Simulation summary

When Cu3VS4 (P-43m) is measured, the volume is 19.59 Å³/atom (diffraction). According to r²SCAN+D3(BJ)-ATM, sulvanite Cu3VS4 [P-43m, no. 215] has a volume of 19.0 Å³ per atom.

At the EAM (force field) level, orthorhombic PdAg2 [Immm, no. 71] shows a volume of 16.1 Å³ per atom.

When Pb2Rh (I4/mcm) is measured, the volume is 21.64 Å³/atom (diffraction). At the r2SCAN meta-GGA level, Pb2Rh [I4/mcm] shows a volume of 22.2 Å³ per atom.

According to PET-MAD-S 1.6 (machine-learned potential), monoclinic YAlN2 [C2/m, no. 12] has a volume of 12.4 Å³ per atom.

When SiBr4 (P21/c) is measured, the volume is 33.91 Å³/atom (147 K, diffraction). At the CHGNet 0.3.0+D3(BJ) (machine-learned potential) level, monoclinic SiBr4 [P21/c, no. 14] shows a volume of 31.1 Å³ per atom.

At the GFN1-xTB (tight binding) level, Ge2Si [I-4m2] (+2% biaxial strain in the (110) plane) shows a volume of 24.0 Å³ per atom.

Experimentally, unstrained Co2SiO4 (Pnma) has a volume of 10.62 Å³/atom (diffraction). At the DFT (PBE) level, spinel Co2SiO4 (-1% [001] uniaxial strain) shows a volume of 9.7 Å³ per atom.

At the DFT (PBEsol) level, Nb3V2N5 [R-3m] (at 4 GPa) shows a volume of 9.6 Å³ per atom.

According to DFT (PBEsol), ScMn2Sb2 [P-3m1] has a volume of 21.1 Å³ per atom.

At the DFT (PBE) level, monoclinic LaY5O9 [Cm, no. 8] (-0.8% biaxial strain parallel to (001)) shows a volume of 14.3 Å³ per atom.

According to SevenNet-0 (machine-learned potential), rhombohedral YCu3Te3 [R-3, no. 148] has a volume of 24.0 Å³ per atom.

In the lab, TiAl2 (Cmmm) shows a volume of 16.09 Å³/atom (diffraction). According to DFT (PBE), tetragonal TiAl2 [I4/mmm, no. 139] has a volume of 16.3 Å³ per atom.

According to PET-OMAD-S (machine-learned potential), monoclinic PbSi2N4 [Cc, no. 9] has a volume of 11.9 Å³ per atom.

In the lab, LaSF (P4/nmm) shows a volume of 19.09 Å³/atom (diffraction). According to DFT (PBEsol), PbFCl-type LaSF has a volume of 18.4 Å³ per atom.

At the MACE-MPA-0 (machine-learned potential) level, tetragonal PbTi2SnO6 [P4/mmm, no. 123] (at 3 GPa) shows a volume of 12.2 Å³ per atom.

According to DFT (PBEsol), monoclinic GeHf2N4 [P21/m, no. 11] has a volume of 14.5 Å³ per atom.

According to DFT (PBEsol), orthorhombic RuCo3Si8 [Cmmm, no. 65] (-1.5% biaxial strain parallel to (001)) has a volume of 12.9 Å³ per atom.

According to DFT (PBEsol), Co4N [Pm-3m] (spins alternating (111) planes) has a volume of 9.7 Å³ per atom.

At the DFT (PBEsol) level, rhombohedral AlZrN2 [R-3m, no. 166] shows a volume of 10.1 Å³ per atom.

According to MACE-MPA-0 (machine-learned potential), TiIr2NbO8 [Imm2] has a volume of 11.4 Å³ per atom.

At the DFT-LDA level, InGaMgO4 [R3m] shows a volume of 11.5 Å³ per atom.

According to DFT-LDA, monoclinic SnPtS4 [C2/m, no. 12] has a volume of 19.7 Å³ per atom.

In the lab, CaTiO3 (Pnma) shows a volume of 11.17 Å³/atom (diffraction). At the vdW-DF-cx level, cubic perovskite CaTiO3 shows a volume of 11.5 Å³ per atom.

According to DFT (PBEsol), cubic MgZn13 [Fm-3c, no. 226] has a volume of 15.4 Å³ per atom.

At the r2SCAN meta-GGA level, hexagonal LaY [P-6m2, no. 187] (at 2 GPa) shows a volume of 33.5 Å³ per atom.

According to DFT (PBEsol), cubic Ce3Tl [Pm-3m, no. 221] (+2% biaxial strain parallel to (001)) has a volume of 26.5 Å³ per atom.

According to r2SCAN meta-GGA, monoclinic Sn2Si3 [Cm, no. 8] (-2% biaxial strain parallel to (001)) has a volume of 24.7 Å³ per atom.

According to DFT (PBEsol), cubic AuScGa2 [Fm-3m, no. 225] has a volume of 17.1 Å³ per atom.

According to DFT (PBE), PtNiGeSi [Pm] (+1% biaxial strain in the (100) plane) has a volume of 14.8 Å³ per atom.

At the PBE+D3(BJ) level, WMoS2Se2 [P-3m1] (-0.5% uniaxial strain along [1-100]) shows a volume of 18.5 Å³ per atom.

At the DFT (PBEsol) level, tetragonal HfTiNb2O8 [I-42m, no. 121] shows a volume of 10.4 Å³ per atom.

According to DFT (PBEsol), tetragonal NaLiFe2As2 [P4mm, no. 99] has a volume of 16.1 Å³ per atom.